trigonal ordered SnS1.25Se0.75 in P3m1, bismuth atom occupying a tin lattice site (Bi_Sn) (site 4 of 4), 25% Bi doping | PBE+D3(BJ) | cell parameter a 3.746 Å | c-axis lattice parameter 23.81 Å | mean distance between the dopant and its 6 nearest neighbours 2.830 Å | per-atom volume change ΔV/V_0 2.025 %
trigonal Ga3PAs2 in P3m1 | LDA | cell parameter a 3.917 Å | c-axis lattice parameter 19.18 Å
orthorhombic K2MnS2 in Ibam, barium atom occupying a potassium lattice site (Ba_K), 25% Ba doping | PBEsol | cell parameter a 6.674 Å | b lattice parameter 12.77 Å | c-axis lattice parameter 6.013 Å | mean distance between the dopant and its 10 nearest neighbours 3.362 Å | per-atom volume change ΔV/V_0 -2.281 %
3R-niobium disulfide, antimony atom occupying a niobium lattice site (Sb_Nb), 14.3% Sb doping | r²SCAN+D3(BJ) | cell parameter a 3.374 Å | c-axis lattice parameter 18.19 Å | mean distance between the dopant and its 6 nearest neighbours 2.622 Å | per-atom volume change ΔV/V_0 2.880 %
MnP-type NiSi in Pnma | PBEsol | cell parameter a 5.095 Å | b lattice parameter 3.367 Å | c-axis lattice parameter 5.502 Å [measured: a = 5.18, b = 3.34, c = 5.62 Å (diffraction, on the paper's own axes)]
rhombohedral ordered SnS1.5Se0.5 in R-3m | PBEsol | cell parameter a 7.468 Å | c-axis lattice parameter 17.86 Å | D_calc 4.766 g cm⁻³ | mean nearest-neighbour distance 2.597 Å | average distance d_avg from Se to the 3 nearest atoms 2.697 Å
YLuSe2F2 in R-3m | PBE | cell parameter a 4.037 Å | c-axis lattice parameter 26.74 Å | D_calc 6.067 g cm⁻³ | mean nearest-neighbour distance 2.581 Å | closest atom–atom distance 2.357 Å
monoclinic MnFe2Co in P2/m | PBE | cell parameter a 2.460 Å | b lattice parameter 4.001 Å | c-axis lattice parameter 4.702 Å | ∠(a, c) of the conventional cell 100.2 degrees
orthorhombic ordered Hf0.5Ti0.5O2 in Pmc21, indium atom occupying a titanium lattice site (In_Ti), 1 in every 4 substituted | PBEsol | cell parameter a 3.911 Å | b lattice parameter 9.324 Å | c-axis lattice parameter 6.316 Å | mean distance between the dopant and its 5 nearest neighbours 2.095 Å | per-atom volume change ΔV/V_0 4.962 %
orthorhombic ordered AlP0.25As0.75 in Pmm2, sulfur atom occupying a phosphorus lattice site (S_P), -2.4% biaxial strain in the (001) plane, 1/4 doping | PBEsol | cell parameter a 3.889 Å | b lattice parameter 7.780 Å | c-axis lattice parameter 5.741 Å | mean distance between the dopant and its 4 nearest neighbours 2.419 Å | per-atom volume change ΔV/V_0 -0.105 %
monoclinic Ta3NbC3 in Cm | PBEsol | cell parameter a 5.384 Å | b lattice parameter 3.107 Å | c-axis lattice parameter 10.32 Å | D_calc 13.12 g cm⁻³ | mean nearest-neighbour distance 2.183 Å | average distance d_avg from Ta to the 3 nearest atoms 2.181 Å
MgZn3O4 in P-43m, Cu substituting for Zn, 16.7% Cu | PBE | cell parameter a 4.609 Å | mean distance between the dopant and its 4 nearest neighbours 2.008 Å | per-atom volume change ΔV/V_0 -0.390 %